triclinic LiClO$_{4}$·H$_{2}$O (space group P1); r2SCAN+rVV10; volume: 12 Å³ per atom
monoclinic Ba$_{2}$CoTi$_{2}$O$_{7}$ (space group C2/c); r2SCAN+U; volume: 15 Å³ per atom
chalcopyrite cadmium silicon diarsenide; HSEsol; volume: 23 Å³ per atom
Na2MnSnS4 (space group I-4); r2SCAN; volume: 25 Å³ per atom
tetragonal chromous orthosilicate (space group I4$_{1}$/amd); r2SCAN+U; volume: 12 Å³ per atom; vs experiment: Cr2SiO4 (Fddd): volume 10.89 Å³/atom (diffraction)
monoclinic Cs$_{2}$CoCrS$_{4}$ (space group C2/m); r2SCAN+rVV10; volume: 28 Å³ per atom
VFe (space group Pm-3m); r2SCAN; volume: 13 Å³ per atom; vs experiment: volume 12.32 Å³/atom (diffraction)
monoclinic KNiO$_{2}$ (space group C2/m); r2SCAN+U+rVV10; volume: 12 Å³ per atom
orthorhombic LiMnFeO$_{4}$ (space group Imma); r2SCAN+U; volume: 10 Å³ per atom
orthorhombic Be$_{3}$B$_{2}$O$_{3}$N$_{2}$ (space group Cmc2$_{1}$); PBE; volume: 7 Å³ per atom
Mn3Cr3Se8 (space group R-3m); r2SCAN+rVV10; volume: 22 Å³ per atom
orthorhombic CsLiHg$_{2}$S$_{3}$ (space group P222$_{1}$); r2SCAN; volume: 26 Å³ per atom
triclinic LuCuMo$_{2}$O$_{8}$ (space group P$\bar{1}$); r2SCAN; volume: 12 Å³ per atom
tetragonal LiCo$_{2}$F$_{6}$ (space group P4$_{2}$/mnm); r2SCAN; volume: 11 Å³ per atom
cubic ScPdB (space group F$\bar{4}$3m); r2SCAN; volume: 15 Å³ per atom
monoclinic Sc$_{4}$PtSi$_{4}$ (space group C2/m); r2SCAN; volume: 18 Å³ per atom
titanium(IV) oxide-II (space group Pbcn); r2SCAN; volume: 10 Å³ per atom; vs experiment: TiO2 (P42/mnm): volume 10.39 Å³/atom (diffraction)
BaSiOTeSe (space group Pna21); HSE06+D3; volume: 25 Å³ per atom
orthorhombic K$_{2}$MgPb (space group Cmcm); r2SCAN; volume: 40 Å³ per atom
VS (space group I41md); PBE; volume: 13 Å³ per atom; vs experiment: VS (P63/mmc): volume 14.21 Å³/atom (diffraction)
NbSiBr8 (space group C2/m); r2SCAN+rVV10; volume: 34 Å³ per atom
copper zinc titanium sulfide Cu₂ZnTiS₄ (space group P4̄2m); r2SCAN; volume: 21 Å³ per atom
K3ScO2I2 (space group P-1); r2SCAN; volume: 31 Å³ per atom
Lu3O3ClF2 (space group P-3m1); PBE; volume: 15 Å³ per atom
monoclinic thiocyanogen (space group C2); r2SCAN+D4; volume: 19 Å³ per atom
RbLaGeS4 (space group P21); r2SCAN+rVV10; volume: 27 Å³ per atom
monoclinic Ba$_{3}$(O$_{2}$)F$_{4}$ (space group C2/m); r2SCAN+rVV10; volume: 18 Å³ per atom
tetragonal Zr$_{2}$Ni$_{9}$Ir (space group P$\bar{4}$m2); r2SCAN; volume: 12 Å³ per atom
IrBi2 (space group P21/c); r2SCAN+rVV10; volume: 25 Å³ per atom
monoclinic SiH$_{2}$S (space group C2/m); r2SCAN+rVV10; volume: 15 Å³ per atom
cesium zinc fluoride CsZn₂F₅ (space group I4₁md); PBE; volume: 18 Å³ per atom
rhombohedral RbAgPd$_{2}$F$_{6}$ (space group R32); r2SCAN; volume: 15 Å³ per atom